First-principles data

Cs4CrS4 [R3c] | PBE | formation enthalpy: -1.04 eV atom⁻¹
TlCdI3 [Pnma] | r²SCAN+rVV10 | formation enthalpy: -0.72 eV atom⁻¹
ScTiFeSi2 [C2/m] | r2SCAN | formation enthalpy: -0.64 eV atom⁻¹
Fe9O10 [P-1] | r²SCAN+U | formation enthalpy: -1.47 eV atom⁻¹
Li2ZnS2 [P3m1] | r²SCANh | formation enthalpy: -1.29 eV atom⁻¹
NaEuAsS4 [Ama2] | PBE | formation enthalpy: -0.96 eV atom⁻¹
LiGe2VO6 [P-1] | r²SCAN+U | formation enthalpy: -2.05 eV atom⁻¹
KCdCl3 [R-3] | r²SCAN+rVV10 | formation enthalpy: -1.77 eV atom⁻¹; vs expt.: KCdCl3 (Pnma): formation enthalpy -844.7 kJ/mol, or -1.751 eV/atom (298 K, quoted from Glushko's handbook)
Sr2Pr2NiCrO8 [Amm2] | r²SCAN+U | formation enthalpy: -2.88 eV atom⁻¹
FeMoO4 [P2/c] | r²SCAN+U | formation enthalpy: -1.79 eV atom⁻¹; vs expt.: FeMoO4 (phase not stated): formation enthalpy -257.5 kcal/mol (298 K)
LiInBr2 [I4/mcm] | r²SCAN+rVV10 | formation enthalpy: -1.20 eV atom⁻¹
Rb2CuMnF6 [I4/mmm] | r²SCAN+U | formation enthalpy: -2.72 eV atom⁻¹
CeN [Fm-3m] | r2SCAN | formation enthalpy: -1.70 eV atom⁻¹; vs expt.: formation enthalpy -340.2 kJ/mol
EuRh2Be2 [I4/mmm] | r2SCAN | formation enthalpy: -0.52 eV atom⁻¹
KAgCu2Te2 [C2/m] | r²SCAN+rVV10 | formation enthalpy: -0.40 eV atom⁻¹
K2CrSe2 [Cmcm] | PBE | formation enthalpy: -0.80 eV atom⁻¹